{"formula": "Hg3CdMgTe5", "sg": "R3m, No. 160", "xc": "DFT-PBEsol", "softest optical mode frequency at q = 0 (negative if unstable) [cm^-1]": 15.97}
{"formula": "CaScRh2", "sg": "P4/mmm", "xc": "DFT (LDA)", "V/N [Å3/atom]": 17.1}
{"formula": "CaGe", "sg": "Cmcm, No. 63", "case": "(001) in-plane biaxial strain of +3%, no out-of-plane cell relaxation", "xc": "DFT-r2SCAN", "density of states within about 0.2 eV of the Fermi energy [states/eV per atom]": 0.376, "elastic strain energy [meV per atom]": 16.00, "average of the two in-plane principal stresses (tension taken as positive) [GPa]": 3.233}
{"formula": "ordered Mg1.75Zn0.25Sn", "sg": "P-43m, No. 215", "case": "using the Mg7ZnGe4 cell parameters", "xc": "DFT-r2SCAN", "average nearest-neighbor distance ⟨dNN⟩ [angstrom]": 2.722, "⟨dNN⟩ (Sn site, 8-fold coordination) [angstrom]": 2.734}
{"formula": "B2NP", "sg": "P-4m2", "case": "at 2 GPa", "xc": "DFT-PBEsol", "softest optical mode frequency at q = 0 (negative if unstable) [cm^-1]": 398.2, "mean κ_lat (T = 300 K) [W/(m·K)]": 139.2, "phonon thermal conductivity perpendicular to the c-axis at room temperature [W/(m·K)]": 138.8, "c-axis κ_lat at room temperature [W/(m·K)]": 139.8, "average lattice thermal conductivity of the isotopically pure crystal at room temperature [W/(m·K)]": 147.9}
{"formula": "ordered PbSi0.5Ge1.5", "sg": "Cm, No. 8", "case": "pressurized to 6 GPa", "xc": "mBEEF", "density of states within about 0.2 eV of the Fermi energy [states/eV per atom]": 0.047}
{"formula": "hexagonal gallium monotelluride", "case": "-1.2% [1-100] uniaxial strain", "xc": "r²SCAN+D3(BJ)", "theoretical Eg (direct) [eV]": 1.290, "measured": "GaTe (P63/mmc): smallest direct gap = 1.45 eV (film, optical transmission)"}
{"formula": "B11 CuTi", "xc": "GAM", "softest optical mode frequency at q = 0 (negative if unstable) [cm^-1]": 191.0}
{"formula": "Nb3WSe4Te4", "sg": "P3m1, No. 156", "xc": "rVV10", "density of states within about 0.4 eV of the Fermi energy [states/eV per atom]": 0.685, "shear modulus (VRH average) [GPa]": 16.18, "Young's modulus (Voigt–Reuss–Hill average) [GPa]": 42.88, "single-crystal elastic constant C11 [GPa]": 89.39, "single-crystal elastic constant C12 [GPa]": 51.58, "single-crystal elastic constant C13 [GPa]": 15.47}
{"formula": "Zr2O", "sg": "P42/mnm, No. 136", "xc": "DFT-HSE06", "remark": "doubtful: it includes the strain energy of another functional's geometry", "ΔHf [eV atom⁻¹]": -1.85}
{"formula": "Ca2KRbP2", "sg": "P4mm, No. 99", "xc": "DFT-PBEsol", "remark": "without LO-TO splitting", "ω_max(Γ) [cm^-1]": 252}
{"formula": "WC-type niobium(III) nitride", "sg": "P-6m2, No. 187", "xc": "HSE12", "theoretical E_gap [eV]": 0.00, "measured": "NbN (phase not stated): band gap = 0 eV (a metal, no gap)"}
{"formula": "MoWTaAs3", "sg": "R3, No. 146", "xc": "DFT-r2SCAN", "density [g/cm^3]": 11.46, "average nearest-neighbor distance ⟨dNN⟩ [angstrom]": 2.567, "lattice constant a [angstrom]": 5.835, "unit-cell parameter c [angstrom]": 10.11, "⟨dNN⟩ (As site, 6-fold coordination) [angstrom]": 2.573}
{"formula": "PbKCsF6", "sg": "P3m1, No. 156", "case": "(0001) biaxial strain, ε = -3%", "xc": "PBEsol+D3", "V/N [Å3/atom]": 17.3}
{"formula": "Mo4W5", "sg": "I4/mmm, No. 139", "case": "pressurized to 10 GPa", "xc": "EAM (force field)", "V/N [Å3/atom]": 15.3}
{"formula": "C15 Cr2Nb", "case": "-2.4% [110] uniaxial strain", "xc": "AM05", "density of states within about 0.2 eV of the Fermi energy [states/eV per atom]": 1.149}
{"formula": "Co2Fe3", "sg": "C2/m", "case": "+2.4% biaxial strain in the (001) plane", "xc": "DFT-PBEsol", "softest optical mode frequency at q = 0 (negative if unstable) [cm^-1]": 147.1}
{"formula": "tetragonal calcium wolframate", "xc": "PET-OMat-S (machine-learned potential)", "softest optical mode frequency at q = 0 (negative if unstable) [cm^-1]": 68.63}
{"formula": "WMoIrAl", "sg": "Pmmm", "xc": "DFT-PBEsol", "bulk modulus [GPa]": 268}
{"formula": "Gd2BiO2", "sg": "I4/mmm", "case": "+2% biaxial strain in the (001) plane", "xc": "DFT-HSE06", "theoretical E_gap [eV]": 0.00}
{"formula": "CdZn3Se3Te", "sg": "P3m1", "xc": "DFT-PBEsol", "Debye temperature derived from elastic moduli [K]": 228.7}
{"formula": "TlWOBr4", "sg": "C2/m, No. 12", "xc": "rVV10", "density of states within about 0.2 eV of the Fermi energy [states/eV per atom]": 0.906, "shear modulus (VRH average) [GPa]": 19.24, "Young's modulus (Voigt–Reuss–Hill average) [GPa]": 48.23, "Hill-averaged Poisson ratio": 0.253}
{"formula": "Ta2Se3", "sg": "P21/m, No. 11", "case": "(010) biaxial strain, ε = -3%", "xc": "PET-OMat-S (machine-learned potential)", "V/N [Å3/atom]": 19.7}
{"formula": "Al3SbAs2", "sg": "I-4m2, No. 119", "xc": "DFT (LDA)", "ΔHf [eV atom⁻¹]": -0.34}